Computed values

Calculations on V substituting for Zr in ZrGe2N4 in Cc (1 in 4) with HSE06 yield a theoretical largest energy gap near the Fermi level of 2.271 eV, a theoretical HOMO-LUMO gap of 2.271 eV, a total spin moment per cell of 1 Bohr magnetons and a maximum spin magnetic moment on a single atom of 0.799 Bohr magnetons. With DD-RSH-CAM, we obtain for a neutral Mg vacancy (site 1 of 2) in Mg2CdZn3O6 in Pm (24-atom cell) a theoretical HOMO-LUMO gap of 1.580 eV, a total spin moment per cell of 2 Bohr magnetons and a maximum spin magnetic moment on a single atom of 0.815 Bohr magnetons. With optB88-vdW, we obtain for the (110) face of Pd-Au-Zn compound Pd$_4$AuZn$_5$ in P4/mmm (4.1 Å thick) (remark: doubtful: it includes the strain energy of another functional's geometry) a surface energy of 1.27 J/m2. Calculations on a substitutional Co impurity at the Ni site (next to 4 Ni and 8 Pt) in Ni-Pt compound NiPt in C2/m (1/16 substitution) with HSE06 (remark: doubtful: the cells may be in different spin or electronic states, so their differences needn't come from the stated change) yield a DOS near E$_F$ (about ±0.4 eV) of 0.323 states/eV per atom, a spin polarization near E$_F$ of -21.65 %, a total spin moment per cell of 21.27 Bohr magnetons and a maximum spin magnetic moment on a single atom of 2.392 Bohr magnetons. Calculations on Cs$_2$AlH$_3$F$_2$ in Amm2 with r2SCAN yield a bulk elastic modulus of 23 GPa. With r²SCAN+rVV10, we obtain for a neutral P antisite on the As site (site 4 of 5) in ordered In$_{0.125}$Al$_{0.875}$P$_{0.125}$As$_{0.875}$ in Cm (32-atom cell, μ$_i$ = μ$_i$(pure element)) a defect formation energy of -0.16 eV. Calculations on the (110) face of Ti-Au-Zn compound TiAuZn$_2$ in F-43m (6.6 Å thick) with PBEsol yield a work function Φ of 4.50 eV. With r2SCAN, we obtain for monoclinic Na$_3$VF$_6$ a lattice parameter a of 5.451 angstrom, a unit cell dimension b of 5.726 angstrom, a lattice parameter c of 9.531 angstrom and a β (conventional cell) of 124.1 deg. When it is measured, a = 5.51, b = 5.725 Å (experimental cell quoted from He et al., on the paper's own axes).